Q: What does r²SCAN give for hexagonal SrPaTaO₆ (No. 188)?
A: The formation energy is -3.46 eV/atom.

Q: What does PBE give for rhombohedral Gd₂CSe (No. 166)?
A: The formation energy is -1.12 eV/atom.

Q: What does r²SCAN+U give for monoclinic Ba₄Mn₂Nb₂O₁₁ (No. 6)?
A: The formation energy is -2.93 eV/atom.

Task: estimate the r²SCAN result for orthorhombic LaVO₂N (No. 19).
Answer: formation energy -2.68 eV/atom

Q: What does r²SCAN give for rhombohedral SrB₂S₄ (No. 148)?
A: The formation energy is -1.09 eV/atom.

Task: estimate the r²SCAN result for Th3P4-type U₃Sb₄.
Answer: formation energy -0.64 eV/atom
In the lab, it shows a formation enthalpy of -450 kJ/mol (298.15 K, direct reaction calorimetry).

Task: estimate the r²SCAN result for Cr5Ga3 (I4/mcm).
Answer: formation energy -0.08 eV/atom

Q: What does r²SCAN give for rhombohedral MgTi₄N₂ (No. 160)?
A: The formation energy is -1.18 eV/atom.

Q: What does r²SCAN+D4 give for monoclinic H₅IO₃ (No. 5)?
A: The formation energy is -0.82 eV/atom.

Q: What does r²SCAN+U+rVV10 give for MnNbI6 (C2)?
A: The formation energy is -0.65 eV/atom.

Q: What does r²SCAN give for Nb6AuCd (R-3m) (no spin)?
A: The formation energy is 0.03 eV/atom.

Task: estimate the r²SCAN+rVV10 result for orthorhombic Cs₂CrP₂ (No. 63).
Answer: formation energy -0.32 eV/atom

Q: What does r²SCAN give for monoclinic AgSiF₆ (No. 4)?
A: The formation energy is -2.57 eV/atom.

Q: What does r²SCAN give for tetragonal BaFeGe₂O₆ (No. 139)?
A: The formation energy is -2.02 eV/atom.

Task: estimate the PBE result for orthorhombic CeRu₂B₂ (No. 70).
Answer: formation energy -0.53 eV/atom

Task: estimate the r²SCAN result for ZrPtGe (P-62m).
Answer: formation energy -1.01 eV/atom

Q: What does r²SCAN give for rhombohedral BaSrTh₂O₆ (No. 155)?
A: The formation energy is -3.60 eV/atom.

Task: estimate the r²SCAN result for FeNi3 (P63/mmc).
Answer: formation energy -0.11 eV/atom

Q: What does r²SCAN give for GeP2 (Pbam)?
A: The formation energy is -0.02 eV/atom.

Q: What does r²SCAN+U give for tetragonal Li₂CrF₄ (No. 124)?
A: The formation energy is -2.89 eV/atom.

Task: estimate the PBE result for D022 VNi₃.
Answer: formation energy -0.25 eV/atom

Q: What does r²SCAN+U give for trigonal potassium monoferrite (No. 154)?
A: The formation energy is -1.76 eV/atom.
In the lab, KFeO2 (Pbca) shows a formation enthalpy of -691 kJ/mol (298 K, thermochemical tables).

Task: estimate the r²SCAN+rVV10 result for TlW6Br9Cl4 (Imm2).
Answer: formation energy -0.69 eV/atom

Q: What does r²SCAN0 give for hexagonal RaBa₂Cl₆ (No. 189)?
A: The formation energy is -2.98 eV/atom.